| compound | space group | system | theory | remark | result | measured |
|---|---|---|---|---|---|---|
| N2S3O2 | C2/c | at 8 GPa | HSE06+D3(BJ) | - | calculated VBM–CBM gap 1.8 eV | - |
| sodium lutetium ruthenium hydride (NaLuRuH₆) | F4̄3m, cubic | +6.75% shear strain between [110] and [001] | HSE06 | - | calculated VBM–CBM gap 4.0 eV | - |
| intermetallic MgLa₂Y | P4mm, tetragonal | +1.6% biaxial strain in the (001) plane | LDA | - | V/N 30 Å³/atom | - |
| YScAl2N4 | C2/m | +1.2% biaxial strain in the (010) plane | r2SCAN | without LO-TO splitting | top zone-centre optical mode 679 cm^-1 | - |
| intermetallic Sc₂HfCu | P4/mmm, tetragonal | -0.5% uniaxial strain along [001] | PBEsol | without LO-TO splitting | top zone-centre optical mode 198 cm^-1 | - |
| Hg₃Zn₅S₅Se₃ | P3m1, trigonal | +2.4% biaxial strain in the (0001) plane | HSE06 | - | calculated VBM–CBM gap 0.9 eV | - |
| magnesium zinc oxide (MgZnO₂) | P4/nmm, tetragonal | at 1.5 GPa | PBEsol | without LO-TO splitting | top zone-centre optical mode 571 cm^-1 | - |
| HfZrAsP | P-6m2 | - | r2SCAN | - | ρ(300 K) 26 μΩ-cm | - |
| barium phosphide (Ba₅P₄) | Cmce, orthorhombic | - | MS-PBEl | - | V/N 33 Å³/atom | Ba5P4 (Pnma): volume 32.10 Å³/atom (diffraction) |
| intermetallic AuCu₂ | Immm, orthorhombic | - | r2SCAN | - | DOS within ~0.2 eV of EF 0.262 states/eV per atom; average Fermi velocity 10.55 10⁵ m/s; VRH shear modulus G 40.24 GPa; Young's modulus (Voigt–Reuss–Hill average) 111.3 GPa; isotropic Poisson ratio (VRH) 0.383; longitudinal wave velocity of the polycrystalline aggregate 4.012 km s⁻¹ | - |
| niobium molybdenum silicide (NbMo₄Si) | Amm2, orthorhombic | - | HSE06 | - | V/N 15 Å³/atom | - |
| Nb3TiRh2 | P4mm | - | PET-OMat-S (machine-learned potential) | - | ΔEf -0.3 eV/atom | - |
| half-Heusler TiPtGe | - | +0.75% uniaxial strain along [110] | mBEEF | - | energy relative to the unstrained structure 0.332 meV atom⁻¹; σ (uniaxial, tension positive) 1.038 GPa | - |
| magnesium mercury sulfide (MgHgS₂) | C2/m, monoclinic | - | PBEsol | without LO-TO splitting | top zone-centre optical mode 353 cm^-1 | - |
| intermetallic Ag₃Al₅ | Fmm2, orthorhombic | - | HSE06 | doubtful: it includes the strain energy of another functional's geometry | ΔEf 0.0 eV/atom | - |
| gallium aluminum indium phosphide (Ga₂Al₄InP₇) | Cm, monoclinic | - | PET-OMat-S (machine-learned potential) | - | VRH shear modulus G 44.83 GPa; Young's modulus (Voigt–Reuss–Hill average) 112.5 GPa; Γ-point frequency of the computational cell's topmost phonon branch 445.5 cm^-1; energy relative to the composition-weighted average of Ga₂Al₅P₇ and Ga₂In₅P₇ in their Imm2 forms 3.557 meV atom⁻¹; isotropic Poisson ratio (VRH) 0.255; Vickers hardness HV from an empirical formula 6.770 GPa | - |
| barium oxide (BaO) | F4̄3m, cubic | - | PBEsol | - | orientationally averaged electronic relative permittivity εr,∞ 3.884; mean long-wavelength refractive index 1.971; extraordinary minus ordinary refractive index 0.000 | BaO (Fm-3m): electronic permittivity 3.9 (from n squared); BaO (rock-salt, Fm-3m): refractive index 1.98 (at 589 nm) |
| sodium yttrium scandium telluride (Na₂YScTe₄) | P2/m, monoclinic | - | HSE06 | - | average distance between Na and its 6 nearest neighbours 3.236 Å | - |
| Pb₆SSe₅ | C2/m, monoclinic | -1% biaxial strain in the (100) plane | r2SCAN | - | calculated VBM–CBM gap 0.5 eV | - |
| intermetallic Pd₅Pb | R32, rhombohedral | - | PET-OMat-S (machine-learned potential) | - | bulk modulus 136 GPa | - |
| BaAu2P2 | P21/m | - | optB86b-vdW | - | DOS within ~0.2 eV of EF 0.444 states/eV per atom | - |
| lutetium aluminum silicide (LuAlSi₂) | P3̄m1, trigonal | - | SG4 | - | V/N 18 Å³/atom | - |
| LaIrIn2 | Cmcm | - | r2SCAN | - | DOS within ~0.4 eV of EF 0.485 states/eV per atom | - |
| KAgNaIrH6 | F-43m | - | PET-MAD-S 1.6 (machine-learned potential) | - | V/N 11 Å³/atom | - |
| Ca2Au2PSb | P3m1 | at 4 GPa | MACE-MPA-0 (machine-learned potential) | - | lowest zone-center optical phonon frequency (negative if imaginary) 43.13 cm^-1 | - |
| tin sulfide (SnS₂) | Fd3̄m, cubic | - | RS-DDH | - | calculated Eg^dir 2.432 eV | SnS2 (CdI2 type, P-3m1): smallest direct gap 2.88 eV (single crystal, forbidden direct transitions, optical absorption) |
| tantalum niobium nitride (TaNb₂N₃) | P6̄2c, hexagonal | - | HISS | - | DOS within ~0.4 eV of EF 0.083 states/eV per atom; Γ-point frequency of the computational cell's topmost phonon branch 721.5 cm^-1; energy relative to the composition-weighted average of TaN and NbN in their P6̄2m forms -5.636 meV atom⁻¹ | - |
| BS | P3̄m1, trigonal | - | rev-vdW-DF2 | without LO-TO splitting | top zone-centre optical mode 1030 cm^-1 | BS (rhombohedral layered r-BS, R-3m): highest zone-centre phonon 1041 cm⁻¹ (powder, Raman scattering) |
| Ga₄GeAs₂Se | I4̄2m, tetragonal | - | SevenNet-0 (machine-learned potential) | - | bulk modulus 47 GPa | - |
| intermetallic Sc₃TiIr₄ | P4/mmm, tetragonal | - | r2SCAN | - | unit-cell parameter a 3.094 Å; lattice parameter c 13.55 Å; volumetric mass density 12.18 g cm⁻³; average distance from each atom to its closest neighbor 2.724 Å | - |
| intermetallic Sc₂Co | I4/mcm, tetragonal | - | r2SCAN | without LO-TO splitting | top zone-centre optical mode 254 cm^-1 | - |
| MgCd₃Se₂Te₂ | Amm2, orthorhombic | - | r2SCAN | - | orientationally averaged effective hole mass (harmonic average) 0.289 m_0 | - |